1. AsFrLi2(0 1 0) slab (Pmmn), 17.6 Å thick film: PBEsol ionisation energy 2.7 eV
2. Cl2Cs2F4Pt (I4/mmm): N12 m_h* (harmonic average over directions) 2.995 m0
3. BaO6RuTe (P312): PBEsol largest on-site spin moment 1.211 μ_B
4. pyrite-type N2Pd (Pa-3), aluminum substitutional on palladium, 1 out of 16: HSE06 (remark: doubtful: it includes the strain energy of another functional's geometry) substitution energy E_sub -1.0 eV
5. As3BrHg2(1 0 0) slab (C2/c), 8.0 Å thick film: PBEsol ionisation energy 5.2 eV
6. NbRh5Si (P4/mmm), neutral rhodium on the niobium site, relative to the pure elements, supercell of 28 atoms: HSE06 (remark: doubtful: it includes the strain energy of another functional's geometry) E_form 3.7 eV
7. Ag2Al (P4/nmm), platinum substitutional on silver (next to 12 Ag), 1 out of 16: r2SCAN (remark: doubtful) density of states within about 0.4 eV of the Fermi energy 0.356 states/eV per atom
8. AlInPSb(0 1 0) slab (Cc), 4.2 Å thick film: HISS+SOC electron affinity (EA) 3.5 eV
9. As2GeTe4 (R-3m), indium substitutional on arsenic, 1 out of 8: rev-vdW-DF2 a 4.132 angstrom, c 39.80 angstrom, average nearest-neighbor distance at the 6-coordinate dopant site 3.010 angstrom, relative variation of the volume per atom 0.787 %
10. LiMgN (F-43m): HSE06 computed bandgap energy 3.5 eV [experiment: LiMgN (alloy, Fm-3m): band gap 3.3 eV]
11. AgAl8AuNi2Sr4 (Cm): MS1 density of states within about 0.4 eV of the Fermi energy 0.444 states/eV per atom
12. LiCdI3 (C2/m), sheet, 1 layer: rev-vdW-DF2 heat of formation -1.0 eV atom⁻¹
13. Ba3S8Sr5 (Amm2): MACE-MPA-0 (machine-learned potential) heat of formation -2.0 eV atom⁻¹
14. Sr5Cu2O8 (I4/mmm): r2SCAN a 8.067 angstrom, c 6.518 angstrom
15. LaPd2Sc(1 1 0) slab (P4/mmm), 9.5 Å thick film: PBEsol work function 3.0 eV
16. F5KZr (Immm): SevenNet-l3i5+D3(BJ) (machine-learned potential) (remark: without LO-TO splitting) ω_max(Γ) 588 cm^-1
17. GeP (R3m), 2D sheet, layer count 3: r2SCAN+D3(BJ) (remark: doubtful) ionisation energy 5.1 eV
18. Cu3S4Sb (Pmn21), scandium substitutional on copper (site 2 of 2), 1 out of 12: r2SCAN+SOC density of states within about 0.4 eV of the Fermi energy 0.303 states/eV per atom
19. CdS3TeZn3(0 1 0) slab (Cm), 7.9 Å thick film: r2SCAN ionisation energy 5.9 eV
20. Sc2PtSn (P21/m): PET-MAD-S 1.6 (machine-learned potential) G_VRH 41.18 GPa, modulus of elasticity (Hill average) 107.1 GPa, Hill-averaged Poisson ratio 0.301, isotropic aggregate V_P 4.233 km/s, transverse elastic wave velocity in the polycrystal 2.259 km/s, Θ_D (elastic) 273.3 K
21. GeIrSr2(1 1 0) slab (Amm2), 9.5 Å thick film: vdW-DF2 (remark: doubtful: it includes the strain energy of another functional's geometry) γ_surf 0.6 J/m²
22. Pb4SSe2Te (C2/m): PBEsol Θ_D (elastic) 201.2 K
23. Sn2PtS6 (C2/m), sheet, 1 layer: rev-vdW-DF2 electron affinity (EA) 5.1 eV
24. Co3Fe3Mn (Fmm2): SevenNet-l3i5 (machine-learned potential) (remark: doubtful: it relaxed to a cell whose proportions differ from the given one's by over 8%) heat of formation 0.0 eV atom⁻¹
25. AgC2N3 (Pnma): HSE06 computed largest spacing between adjacent energy levels near the Fermi level 4.615 eV, computed E_gap (HOMO-LUMO) 4.615 eV
26. BaFSbSe2 (P21/c): HSE12+SOC computed bandgap energy 2.0 eV
27. PdCrO4 (I41md), (100) surface, 9.5 Å film: PBEsol γ_surf 0.5 J/m²
28. In3P2As (P1), S substituting for P (site 1 of 3), 1 in 12: PBEsol (remark: doubtful) substitution energy E_sub -0.3 eV
29. M'-GdO4Ta, tin substitutional on tantalum, 1 out of 4: r2SCAN total spin moment per cell 27 μ_B, largest on-site spin moment 6.927 μ_B
30. Cu2PdY4Zn(11-20) slab (R-3m), 7.3 Å thick film: HSE06 work function 3.3 eV
31. As4Rh6Sr (P-6m2), bismuth substitutional on arsenic (9-fold site), 1 out of 12: r2SCAN substitution energy E_sub 1.9 eV
32. Ge2Hf3Pd4Si2 (C2/m), zirconium substitutional on hafnium (13-fold site), 1 out of 9: SCAN+rVV10 (remark: doubtful: it includes the strain energy of another functional's geometry) substitution energy E_sub -0.3 eV